{"formula": "ordered Ga1.5Al0.5O3", "sg": "R3", "case": "neutral O vacancy (V_O) (site 1 of 2), supercell of 40 atoms", "xc": "r2SCAN0", "calculated largest spacing between adjacent energy levels near the Fermi level [eV]": 4.876, "calculated energy gap between occupied and unoccupied states [eV]": 4.876, "observed": "Ga1.5Al0.5O3 (alloy, monoclinic beta, C2/m): band gap 5.15 eV (film, XPS energy loss onset)"}
{"formula": "intermetallic InRu", "sg": "Pm-3m", "case": "Ti on the In site (Ti_In), site fraction 1/16", "xc": "PET-OMat-S (machine-learned potential)", "substitution energy [eV]": -1.98}
{"formula": "FeB-type TiSi(100)", "case": "6.5-Å-thick slab", "xc": "PBE", "remark": "doubtful: it includes the strain energy of another functional's geometry", "surface energy σ [J m⁻²]": 2.34}
{"formula": "WMoO6", "sg": "Pm", "xc": "r2SCAN+rVV10", "remark": "doubtful", "me* [m0]": 0.77}
{"formula": "titanium nitride (TiN)", "case": "F on the N site (F_N), site fraction 1/16", "xc": "SevenNet-0 (machine-learned potential)", "substitution energy [eV]": -0.17}
{"formula": "Se3S", "sg": "P31", "case": "I substituting for S, 1 in 9", "xc": "PBE+D4", "net spin magnetization integrated over the cell [μB]": 0.998, "maximum local spin moment [μB]": 0.317}
{"formula": "HfZrGe2O8", "sg": "I-4", "xc": "PBE", "atomic volume [Å³/atom]": 10.7}
{"formula": "Si(001)", "case": "hydrogen-terminated film, 20.5 Å thick", "xc": "AM05", "ionisation energy [eV]": 4.72}
{"formula": "SnSi2Ge3", "sg": "P3m1", "xc": "PBE", "remark": "doubtful: it includes the strain energy of another functional's geometry", "ΔEf [eV atom⁻¹]": 0.09}
{"formula": "Heusler LuCu2In", "sg": "Fm-3m", "case": "Zn on the In site (Zn_In), site fraction 1/8", "xc": "PBE", "substitution energy [eV]": 0.43}
{"formula": "SiC", "sg": "P-6m2", "case": "sheet, 2 layers", "xc": "PBE0@PBE", "calculated smallest direct gap [eV]": 3.538, "observed": "bulk SiC (3C, F-43m): smallest direct gap 6.0 eV (298 K)"}
{"formula": "beta-MnB(001)", "case": "8.1-Å-thick slab", "xc": "PBEsol", "mean NN distance [Å]": 1.929, "separation of the film's two opposite outermost atomic planes [Å]": 6.937, "minimum interatomic distance [Å]": 1.703}
{"formula": "NbWSeS3", "sg": "Cm", "xc": "GFN1-xTB (tight binding)", "atomic volume [Å³/atom]": 16.7}
{"formula": "La2SO6(001)", "sg": "C2/c", "case": "4.0-Å-thick slab", "xc": "PBE", "ionisation energy [eV]": 5.13}
{"formula": "cesium hafnium iodide (Cs2HfI6)", "sg": "Fm-3m", "xc": "PBE", "calculated largest spacing between adjacent energy levels near the Fermi level [eV]": 2.207, "calculated energy gap between occupied and unoccupied states [eV]": 2.207}
{"formula": "zirconium tantalum carbide (ZrTa2C3)", "sg": "P-3m1", "case": "Ti on the Zr site (Ti_Zr), site fraction 1/4", "xc": "PBEsol", "substitution energy [eV]": 0.22}